Calculations on Hf2ZnAl5 [#55] with RPBE yield a DFT-RPBE adsorption energy E_ads of H of -0.363 eV.

Calculations on half-Heusler ScAuSn with DFT (r2SCAN) yield an average volume per atom of 23.4 Å^3/atom. In experiments on ScAuSn (F-43m), the volume is 22.04 Å³/atom (diffraction).

With HSEsol, we obtain for Mg2ZnO3 [#36] a total magnetic moment per atom of 0.00 μB/atom.

Calculations on BaMg2O3 [#71] (spin-restricted) with DFT (r2SCAN) yield an average volume per atom of 13.2 Å^3/atom.